PET-MAD-S 1.6 (machine-learned potential) gives Rb2NaBeF6 [Fm-3m] (remark: without LO-TO splitting) a maximum zone-center phonon frequency (no LO-TO splitting) of 426 cm⁻¹.
PBEsol predicts that monoclinic Pb2PtSeS2 [C2/c] has a N(E) within ~0.4 eV of EF of 0.337 states/eV per atom.
r²SCAN gives monoclinic AlGaSb2O8 [P2] ((001) in-plane biaxial strain of -1%) a computed direct band gap of 2.773 eV.
B1WC gives rock salt BN a computed direct band gap of 7.271 eV. In experiments on BN (hexagonal layered, P63/mmc), the smallest direct gap is 6.36 eV (film, 300 K, photocurrent excitation spectroscopy).
vdW-DF gives Hf5ZrO3 [P31m] a lowest zone-center optical phonon frequency (negative if imaginary) of 91.07 cm⁻¹.
PET-MAD-S 1.6 (machine-learned potential) gives triclinic Na2HPS4 [P1] a volume of 23.0 Å^3/atom.
HSE06 gives cubic intermetallic LiTaIrAl [F-43m] (at p = 8 GPa) a computed direct band gap of 2.121 eV.
HSE06 predicts that alpha-cristobalite SiO2 ((100) biaxial strain, ε∥ = +2%, ε⊥ = 0) has a mean NN distance of 1.607 Å, a shortest bond length from Si to its first coordination sphere of 1.606 Å and a longest Si bond length in the first coordination shell of 1.609 Å.